Task: estimate the HSE12 result for HfTiSn2S8 [P3m1].
Answer: calculated minimum vertical band gap 1.773 eV

Q: What does GGA-PBEsol give for CaMgAg4Si2S8 [Amm2, #38]?
A: The conduction-band effective mass is 0.24 m_0.

Q: What does r2SCAN+D3(BJ) give for CO2-III (at a pressure of 6 GPa)?
A: The orientationally averaged effective hole mass (harmonic average) is 2.050 m_0.

Task: estimate the PET-MAD-S 1.6 (machine-learned potential) result for Pt6In8Si [R-3, #148].
Answer: volume per atom 20 Å^3/atom

Q: What does HISS give for CoCu3 [Cmmm, #65] (cell parameters taken from CoPt3)?
A: The calculated E_g is 0.0 eV.

Task: estimate the SCAN+rVV10 result for Fe5RhPt2 [I4/mmm, #139].
Answer: net magnetization 2.0 Bohr magnetons per atom

Q: What does r2SCAN meta-GGA give for MnFeIr2Co2In2 [P-4m2, #115] (P-4m2 atomic arrangement with 67% mixed pairs)?
A: The near-Fermi-level density of states (DOS, window half-width ≈ 0.4 eV) is 0.638 states/eV per atom, the near-E_F spin polarization is -26.19 %, the largest on-site spin moment is 3.770 Bohr magnetons and the energy relative to the P-4m2 ordering with 100% unlike pairs is 60.97 meV/atom.

Task: estimate the HSE06 hybrid DFT result for In3GaAs3P [P4/mmm, #123] (+2.4% biaxial strain in (001), no Poisson relaxation).
Answer: calculated E_g 0.0 eV

Q: What does GGA-PBEsol give for MnCo [R-3m, #166] (remark: not the ground state; doubtful)?
A: The mass density is 9.402 g cm⁻³, the nearest-neighbor distance averaged over all atoms is 2.415 Å, the a is 2.415 Å, the unit cell dimension c is 11.95 Å and the shortest interatomic distance involving Co is 2.415 Å.

Task: estimate the HSE03+SOC result for C4H5N3S [P-1] (remark: doubtful).
Answer: orientationally averaged effective hole mass (harmonic average) 3.873 m_0

Task: estimate the GGA-PBEsol result for PtSn4-type IrSn4 (-1% axial strain in the [001] direction).
Answer: volume per atom 23 Å^3/atom
Experiment gives unstrained IrSn4 (I41/acd) a volume of 22.66 Å³/atom (diffraction).

Q: What does r2SCAN meta-GGA give for Zr2NiSi [P-1]?
A: The volume per atom is 17 Å^3/atom.

Task: estimate the r2SCAN meta-GGA result for cubic perovskite NaNbO3 (at a pressure of 2 GPa).
Answer: calculated minimum vertical band gap 2.905 eV
When NaNbO3 (Pbcm) at ambient pressure is measured, the smallest direct gap is 4.45 eV (295 K, spectroscopic ellipsometry).

Q: What does GGA-PBEsol give for Tl2SnBr6 [Fm-3m, #225]?
A: The K_0 is 22 GPa.

Task: estimate the EV93 result for ZrTaSi3C5 [Cm, #8].
Answer: near-Fermi-level density of states (DOS, window half-width ≈ 0.2 eV) 0.197 states/eV per atom

Task: estimate the HSE06 hybrid DFT result for Y2AuMg [Fm-3m] (-2% biaxial strain in the (111) plane).
Answer: calculated E_g 0.0 eV

Q: What does PET-OMAD-S (machine-learned potential) give for MgPb3Se4 [P-43m]?
A: The volume per atom is 35 Å^3/atom.

Q: What does r2SCAN meta-GGA give for Y8Fe2InGa5 [I4/mmm, #139]?
A: The near-Fermi-level density of states (DOS, window half-width ≈ 0.4 eV) is 0.696 states/eV per atom, the near-E_F spin polarization is -27.44 % and the largest on-site spin moment is 2.705 Bohr magnetons.

Q: What does DFT-LDA give for Cr2FeGaN [P4/mmm] (+2.4% biaxial strain in the (001) plane)?
A: The near-Fermi-level density of states (DOS, window half-width ≈ 0.2 eV) is 0.919 states/eV per atom, the near-E_F spin polarization is -4.24 %, the largest on-site spin moment is 1.007 Bohr magnetons, the magnetocrystalline anisotropy energy (positive for an easy axis) is -0.004 meV/atom, the magnetocrystalline anisotropy energy density (positive for an easy axis) is -0.057 MJ/m³ and the orbital magnetic moment of the most magnetic element is 0.063 Bohr magnetons.

Q: What does PET-OMat-S (machine-learned potential) give for ZrRu2N [P4/nmm, #129]?
A: The formation energy per atom is -0.7 eV/atom.

Q: What does MACE-MPA-0 (machine-learned potential) give for Rb2KCu3Sb2 [R-3m, #166]?
A: The formation energy per atom is -0.2 eV/atom.

Task: estimate the OFR2 result for BaSrFe2O6 [P4/mmm, #123] (sheared by +4.5% between the [001] and [100] axes).
Answer: net magnetization 0.7 Bohr magnetons per atom

Q: What does PET-OMAD-S (machine-learned potential) give for Nb5Pd [P4/mmm, #123]?
A: The K_0 is 163 GPa.

Task: estimate the GGA-PBEsol result for Co4Pt5 [I4/mmm, #139].
Answer: volume per atom 13 Å^3/atom